Simulation summary

Within TASK, AgH4NTe4W (space group I-4) is found to have a median optical excitation energy of 2.994 eV. Al5Ni4Ti (space group P4/mmm) ((001) biaxial strain, ε = +2%) was studied in r2SCAN, where its out-of-plane strain ε_⊥ for the (001) orientation equals -2.071 %. Cd3S3Sn2Te2 (space group R3m) was studied in PBEsol, where its ΔE_f equals -0.38 eV/atom. Within PBEsol, Al2Au6IrNi3 (space group P3m1) is found to have a ΔE_f of -0.03 eV/atom. Within r2SCAN+rVV10, Cu4Ge4Y3 (space group Immm) (remark: doubtful: it includes the strain energy of another functional's geometry) is found to have a ΔE_f of -0.72 eV/atom. cubic quadruple perovskite LaMn7O12 was studied in PBEsol, where its net magnetic moment μ equals 1.37 Bohr magnetons per atom. Measurements on LaMn7O12 (C2/m) find a net moment of 0.2 μB/atom (a remanent moment, at a low temperature, by magnetisation measurements, on a polycrystal). Within WC, Co3CuInSb (space group P3m1) is found to have a DOS within ~0.2 eV of E_F of 0.754 states/eV per atom, a spin polarization P close to the Fermi level of 13.28 % and a maximum atom-resolved spin moment of 0.478 μ_B. Fe3Pt2 (space group P63/mmc) was studied in HSE06 (remark: doubtful: it includes the strain energy of another functional's geometry), where its ΔE_f equals 0.05 eV/atom. Within HSE06, CaNiO2 (space group P4/mmm) (remark: doubtful) is found to have a calculated band gap of 1.61 eV. Within BEEF-vdW, AgGe3Sr (space group I4mm) is found to have a DOS within ~0.2 eV of E_F of 0.321 states/eV per atom. Within WC, TiO2(B) (space group C2/m) is found to have a calculated band gap of 2.74 eV. Experiment gives it a band gap of 3.0 eV (TiO2 (B), n-type). CuMg2S4Sc (space group I-42m) was studied in HSE06, where its calculated smallest direct gap equals 3.460 eV and its directional harmonic mean hole mass ⟨1/m_h*⟩⁻¹ equals 1.626 m_0. Within CHGNet 0.3.0 (machine-learned potential), Ge2Nb3SiV3 (space group P-62m) (at a pressure of 20 GPa) is found to have a volume per atom of 14.1 A^3/atom. Within optPBE-vdW, ZnNi5 (space group Cmmm) (on the lattice of MgNi5) is found to have a calculated band gap of 0.00 eV. Within PET-OMat-S (machine-learned potential), Mg2O3Ta (space group P-3m1) is found to have a lowest zone-center optical phonon frequency (negative if imaginary) of 125.7 cm^-1. WInOBr4 (space group C2/m) (-1.5% biaxial strain in the (100) plane) was studied in rev-vdW-DF2, where its unit-cell edge length a equals 13.03 Å, its length of lattice vector b equals 3.751 Å, its c-axis length equals 7.599 Å, its density ρ equals 5.946 g/cm^3, its ⟨d_NN⟩ equals 2.446 Å and its shortest bond length from W to its first coordination sphere equals 1.876 Å. C8H6S2 (space group P21/c) (uniaxial strain ε = +0.75% along [001]) was studied in SCC-DFTB+LJ (tight binding), where its CBM effective mass equals 7.53 m_0. Within HSE06, Ga2N3P3Sb4 (space group P3m1) (remark: doubtful: it includes the strain energy of another functional's geometry) is found to have a ΔE_f of 0.36 eV/atom. ilmenite-type zinc metasilicate (space group R-3) ((10-10) biaxial strain, ε = -1%) was studied in PBEsol, where its volume per atom equals 8.9 A^3/atom. As measured, unstrained ZnSiO3 (C2/c) has a volume of 11.05 Å³/atom (diffraction). Within rVV10, Se3Sn4Ta4Te (space group I4mm) (remark: doubtful) is found to have a bulk modulus K of 46 GPa. Within HSE06, WAlO4 (space group C2/m) is found to have a volume per atom of 9.9 A^3/atom. In experiments on it, the volume is 9.78 Å³/atom (diffraction). Se7Sn2TeZr2 (space group Pm) was studied in r2SCAN+rVV10 (remark: doubtful: it includes the strain energy of another functional's geometry), where its ΔE_f equals -0.91 eV/atom. CoIn2S4 (space group I-4) was studied in PBEsol, where its ΔE_f equals -0.43 eV/atom. Within PBEsol, Pt3V2 (space group Immm) is found to have a ΔE_f of -0.56 eV/atom. Within HSE06, Mg2N3P (space group Cmc21) is found to have a calculated smallest direct gap of 5.845 eV and a directional harmonic mean hole mass ⟨1/m_h*⟩⁻¹ of 1.097 m_0. Within PBEsol, BiCa2CdP (space group Cmc21) (uniaxial strain ε = -0.75% along [100]) is found to have a calculated band gap of 0.00 eV. FInO3Se (space group P-1) was studied in SevenNet-l3i5+D3(BJ) (machine-learned potential) (remark: without LO-TO splitting), where its highest phonon wavenumber at q = 0 (without LO–TO splitting) equals 825 cm^-1. CuFeO2 (space group C2/m) was studied in MS2, where its maximum atom-resolved spin moment equals 0.926 μ_B. In the lab, it shows an ordered moment of 4.17 μB (for Fe, 4 K, neutron powder diffraction). AlAsInSb (space group P3m1) was studied in PET-MAD-S 1.6+D3(BJ) (machine-learned potential), where its volume per atom equals 28.5 A^3/atom. Na2LiSbS4 (space group I-4) was studied in r2SCAN (remark: doubtful: it relaxed to a cell whose proportions differ from the given one's by over 8%), where its directional harmonic mean hole mass ⟨1/m_h*⟩⁻¹ equals 5.795 m_0. AlGa2PS3 (space group Cm) was studied in LDA (remark: doubtful), where its directional harmonic mean hole mass ⟨1/m_h*⟩⁻¹ equals 0.801 m_0. CaCu2SiSe3Te (space group Cm) (Cm order with 44% unlike pairs) was studied in rMS-RPBEl (remark: doubtful: it includes the strain energy of another functional's geometry), where its ΔE_f equals -0.54 eV/atom.